DFT results

1. barium calcium copper silicide (BaCaCu2Si2) in #164: DFT-PBEsol lowest optical phonon at the zone centre (negative if imaginary) 78.72 cm⁻¹, resistivity from phonons at 300 K (in the basal plane) 18.10 μΩ cm, resistivity from phonons at 300 K (along c) 74.49 μΩ cm, electron-phonon coupling constant λ 0.434, electrons' mean free path at 300 K 5.344 nm
2. SeSr2Te in #129: DFT-PBEsol volume 38.2 Å³ per atom
3. europium magnesium copper phosphide (Eu3Mg2Cu2P4) in #164: MACE-MPA-0 (machine-learned potential) (remark: without LO-TO splitting) highest zone-center phonon 337 cm⁻¹
4. GeO6PbSc2 in #146: DFT (r2SCAN) formation energy -2.62 eV per atom
5. AlAsTeZn in #160: DFT (r2SCAN) formation energy -0.55 eV per atom
6. yttrium scandium indium nitride (YSc2InN) in #123, +1.5% uniaxial deformation along [110]: PET-OMAD-S (machine-learned potential) (remark: without LO-TO splitting) highest zone-center phonon 481 cm⁻¹
7. TiIrCoAl intermetallic in #216: DFT (r2SCAN) volume 13.4 Å³ per atom
8. strontium calcium gold antimonide (Sr3CaAu2Sb2) in #115: DFT-PBEsol formation energy -0.90 eV per atom
9. Mn in #166, (0001)-plane biaxial strain: +1%: hybrid DFT (HSE06) (remark: without LO-TO splitting) highest zone-center phonon 275 cm⁻¹
10. CsF6GeLi in #149, (0001)-plane biaxial strain: +3%: hybrid DFT (HSE06) volume 17.8 Å³ per atom
11. calcium magnesium oxide (Ca2MgO3) in #164: DFT (LDA) elastic Debye temperature 725.0 K
12. D03 LaMg3: MS-B86bl volume 26.7 Å³ per atom; vs lab value: volume = 26.16 Å³/atom (diffraction)
13. Sc3CoAl4 intermetallic in #229: DFT (LDA) volume 16.5 Å³ per atom
14. barium aluminum bismuth oxide (Ba2AlBiO6) in #225: AK13 calculated band gap 0.56 eV
15. HgSe2Te2Zn3 in #156: DFT (r2SCAN) volume 27.2 Å³ per atom
16. cassiterite (O2Sn): SCAN+rVV10 volume 12.0 Å³ per atom; vs lab value: volume = 11.91 Å³/atom (diffraction)